WC gives InAlP₂ (P4̄m2, #115) (-1.2% strain applied along the [100] axis) a calculated bandgap of 1.39 eV. In the lab, In0.5Al0.5P (zincblende random alloy, F-43m) shows a smallest direct gap of 2.6 eV (film, low-temperature optical absorption).
PBEsol predicts that V (Im3̄m, #229) (+1% (001) biaxial strain, out-of-plane dimension fixed) has a mean nearest-neighbor separation of 2.580 Å, a d_min(V–first shell) of 2.580 Å and a longest V–X distance (X = first-shell neighbor) of 2.580 Å.
PW91 gives half-Heusler ZrNiSn (F-43m) a lowest q = 0 optical phonon frequency ν_opt (minus sign if imaginary) of 189.5 1/cm.
PBE gives In₂GaP₃ (I4̄m2, #119) a mean atomic volume of 24.6 Å^3/atom.
PBEsol predicts that Li₂CN₂ (I4/mmm, #139) has a unit-cell edge length a of 3.661 Å, a cell parameter along the c axis of 8.696 Å, a volumetric mass density of 1.536 g cm⁻³, a mean nearest-neighbor separation of 1.564 Å, a d_min(N–first shell) of 1.235 Å and a longest N–X distance (X = first-shell neighbor) of 1.235 Å. Measurements on it find a = 3.687, c = 8.668 Å (X-ray diffraction) and a density of 1.51 g/cm³ (tetragonal).
PET-OMAD-S (machine-learned potential) gives Li₂AuSn (F4̄3m, #216) (at 16 gigapascals) a Voigt–Reuss–Hill shear modulus of 31.68 GPa, a Young's modulus (Voigt–Reuss–Hill average) of 88.25 GPa, a stiffness matrix element C11 of 148.4 GPa, a stiffness matrix element C12 of 131.3 GPa, a stiffness matrix element C44 of 69.70 GPa and a ν_VRH of 0.393.
PBEsol predicts that Hf3ZrN4 (P4/mmm) has a bulk modulus B0 of 285 GPa.
MACE-MPA-0 (machine-learned potential) gives NiRuAl (P3m1, #156) (keeping the NiCuAl lattice) a lowest q = 0 optical phonon frequency ν_opt (minus sign if imaginary) of 128.2 1/cm.